DFT results

PBE run on alpha-LiFeO2-type LiInO2, uniaxial [001] strain of -1% finished: energy difference ΔE with respect to the unstrained lattice = 0.243 meV atom⁻¹, uniaxial stress (+ tensile, − compressive) = -0.626 GPa
PBEsol run on FePt2Ni (space group P4/mmm, #123) finished: magnetic moment per atom = 1.16 μ_B/atom
PBE+U run on Rb4NiCr2O6 (space group C2/m) finished: lattice parameter a = 9.749 Å, b lattice parameter = 6.483 Å, lattice parameter c = 8.160 Å, conventional-cell β = 92.20 deg
PBEsol run on TiSi5N8 (space group I-4, #82) finished: formation energy per atom = -1.17 eV per atom
MACE-MPA-0 (machine-learned potential) run on Ga2AlSbAs2 (space group Pm, #6) finished: K0 = 58 GPa
PBEsol run on Sc2AlY3N6 (space group P2/m) finished: Voigt–Reuss–Hill shear modulus = 120.3 GPa, polycrystalline Young's modulus (Hill) = 296.8 GPa, Poisson's ratio νH in the Hill approximation = 0.234, longitudinal wave velocity of the polycrystalline aggregate = 8.116 km/s, speed of sound (shear waves, polycrystal) = 4.786 km/s, θD from the mean sound velocity = 683.6 K
PBE run on CdGeCl6, sheet finished: wavenumber of the lowest-lying optical phonon at the Brillouin zone centre (negative if imaginary) = 49.15 cm-1
HSEsol run on ZrTi3O8 (space group P2) finished: calculated lowest direct bandgap = 4.253 eV
PBEsol run on ordered CsPbCl1.5Br1.5 (space group Pmmm, #47) finished: formation energy per atom = -1.48 eV per atom
PET-MAD-S 1.6 (machine-learned potential) run on LaPt2GeSi (space group Pmm2, #25) (remark: without LO-TO splitting) finished: ω_max(Γ) = 302 cm-1
PW91 run on LiBiO3 (space group R-3c, #167) finished: calculated Eg = 0.46 eV; vs measured: LiBiO3 (Pccn): band gap = 1.63 eV
CHGNet 0.3.0+D3(BJ) (machine-learned potential) run on ordered W0.5Mo0.5SSe (space group P3m1, #156) finished: cell volume per atom = 18.6 A^3/atom
rev-vdW-DF2 run on scheelite SrWO4 (space group I41/a) finished: harmonic mean of the directional hole effective masses = 2.468 m0
PET-MAD-S 1.6+D3(BJ) (machine-learned potential) run on NbWReS6, sheet, +1% in-plane uniaxial strain perpendicular to the shortest lattice vector, other dimensions fixed finished: energy difference ΔE with respect to the unstrained lattice = 1.187 meV atom⁻¹, uniaxial stress (tension positive) = 1.226 N/m
PBE run on rocksalt ZrC (space group Fm-3m, #225) finished: elastic tensor component C44 = 152.8 GPa; vs measured: C44 = 160 GPa (roughly, at room temperature, from phonon dispersion curves)
PBE run on GaSc4Al2N7 (space group I4mm, #107), ε_biax = +2.25% in the (110) plane, all other strains zero finished: calculated lowest direct bandgap = 0.393 eV
PBEsol run on In3BN4 (space group Pm, #6) (remark: doubtful: the gap is so narrow that the bands may be inverted) finished: harmonic mean of the directional hole effective masses = 0.102 m0
PET-OMAD-S (machine-learned potential) run on ordered Ga0.5Al0.5P0.5Sb0.5 (space group P3m1, #156) finished: formation energy per atom = -0.19 eV per atom
PBEsol run on ZrO2 (space group P42/nmc), +3% uniaxial strain along [110], other dimensions held finished: wavenumber of the lowest-lying optical phonon at the Brillouin zone centre (negative if imaginary) = 62.48 cm-1, mean electronic dielectric constant ε∞ = 5.610, zero-frequency electronic refractive index (directional average) = 2.369; vs measured: ZrO2 (tetragonal, P42/nmc): refractive index = 2.05 (film, visible region, approximate); unstrained ZrO2 (tetragonal, P42/nmc): electronic permittivity = 4.9 (average over directions)
PBEsol run on Fe2P-type Pt2Ge (space group P-62m), +2.25% uniaxial strain along [1-100] finished: cell volume per atom = 15.3 A^3/atom
PET-OMat-S (machine-learned potential) run on Ti3Pd3GeSi2 (space group P-62m, #189) finished: cell volume per atom = 15.4 A^3/atom
PBEsol run on CaCuP (space group P63/mmc, #194), uniaxial strain ∥ [0001]: +3%, transverse dimensions constant (remark: without LO-TO splitting) finished: ω_max(Γ) = 303 cm-1
MACE-MPA-0 (machine-learned potential) run on HfTaN (space group Pmn21, #31), Pmn21 site ordering, fraction of unlike pairs = 50% finished: relative energy vs. the Pm ordering with 50% heteroatomic pairs = 11.10 meV atom⁻¹
LAK run on MnZnTe2 (space group R3m, #160) (remark: not the ground state) finished: magnetic moment per atom = 1.25 μ_B/atom